DFT results

Formula; Symmetry; Theory; Remark; top zone-centre optical mode [1/cm]; experiment
orthorhombic AlInN2; Pna21; r2SCANh; without LO-TO splitting; 746; -
Ruddlesden-Popper Ba2O4Zr; I4/mmm; r2SCAN meta-GGA; without LO-TO splitting; 533; -
defect chalcopyrite cadmium indium telluride; -; r2SCAN meta-GGA; without LO-TO splitting; 172; CdIn2Te4 (I-42m): highest zone-centre phonon = 169 cm⁻¹ (infrared reflectivity)
orthorhombic Al2O5Pb; Cmcm; r2SCANh; without LO-TO splitting; 830; -
orthorhombic AlCdSbTe; Pmn21; HSE06 hybrid DFT; without LO-TO splitting; 329; -
orthorhombic germanium monoxide; P212121; HSE06 hybrid DFT; without LO-TO splitting; 659; -
Na2UO4; Pbam; r2SCAN meta-GGA; without LO-TO splitting; 760; -
triclinic Ca3Na5O10Sb2; P1; r2SCAN+U; without LO-TO splitting; 607; -
orthorhombic La2O4Zn; Cmce; r2SCANh; without LO-TO splitting; 688; -
cubic SrZrO3; Pm-3m; PBE0; without LO-TO splitting; 565; -
orthorhombic Cd3MnTe4; Pmm2; r2SCAN+rVV10; without LO-TO splitting; 192; -
BaIn2Te4; Cccm; r2SCAN+rVV10; without LO-TO splitting; 196; -